Calculated properties

According to band alignment in G0W0 (on r2SCAN's bands), the (1 0 -1) face of monoclinic AlI3TeTl2 in No. 4 has an ionisation energy by G0W0 of 5.72 eV and an electron affinity by G0W0 at the most stable face of 3.01 eV.
At the VASP (PBEsol with hybrid band edges) level, a solid solution of 5% Ge in Si grown at 900 °C and containing 10^18.78 Ga dopant atoms per cm³ shows a log10 of the holes per cm³ of 18.68, a log10 of the solubility per cm³ of 19.56 and a supersaturation of -0.328 eV.
In the lab, UO2(SeO3) (P21/m) shows a volume of 15.22 Å³/atom (diffraction). At the r2SCAN+rVV10 level, UO2(SeO3) in P21/m shows a volume of 14.8 Å³ per atom.
At the r2SCAN+rVV10 level, tetragonal tantalum arsenide TaAs in No. 109 shows an energy of formation of -0.66 eV per atom.
According to r2SCAN+rVV10, trigonal LiSb2Te3Th4 in No. 164 has a density of 8.36 g/cm³, an energy above competing phases of 29 meV/atom, a cohesive energy of 5.20 eV/atom and a states at Fermi level of 0.62 per eV per atom.
At the r²SCAN level, orthorhombic sodium zinc aluminum fluoride NaZnAlF6 in No. 74 shows a volume of 13.8 Å³ per atom.
At the DFT code (r2SCAN) level, niobium-doped MoS2 with a dopant concentration of 10^20.55 cm⁻³, grown at 1100 °C and anion share 0.7 (remark: an upper limit) shows a log10 of the compensating charge per cm³ of 12.
According to r2SCAN+rVV10, cubic indium tantalum sulfide In3TaS4 in No. 217 has a volume of 26.9 Å³ per atom.
At the r²SCAN level, tetragonal neodymium nickel ruthenium germanide NdNiRuGe2 in No. 129 shows a volume of 17.3 Å³ per atom.
According to r2SCAN+rVV10, BaMg2I6 in P-31m has a net moment of 0.00 μB per atom.
According to r2SCAN+U, scaled to measurement, BaCdZnF6 in Cmc21 (ion: Mn2+) has an energy of Mn²⁺'s emission from r2SCAN+U of 2.00 eV.
According to r2SCAN ΔSCF with a full core hole, the Si–CH2–Si dimer bearing HO on the left Si atom and NH2 on the right has a N 1s shift of 0.56 eV and a Si 2p shift of the right atom of 1.02 eV.